crystal & space group & system & functional & average volume per atom [Å^3/atom] & measured \\
\hline
NbO2 & I41/amd & under biaxial strain of -1.5% in the (001) plane & RPBE & 12.0 & unstrained NbO2 (I41/a): volume 11.71 Å³/atom (diffraction) \\
K3BiCl6 & Fm-3m & - & PET-OMat-S+D3(BJ) (machine-learned potential) & 35.0 & - \\
Cu2MgSnS4 & P-3m1 & at 2 GPa & DFT-PBE & 22.2 & - \\
InSc3N4 & Pmm2 & under biaxial strain of +3% in the (001) plane & MACE-MPA-0+D3(BJ) (machine-learned potential) & 13.8 & - \\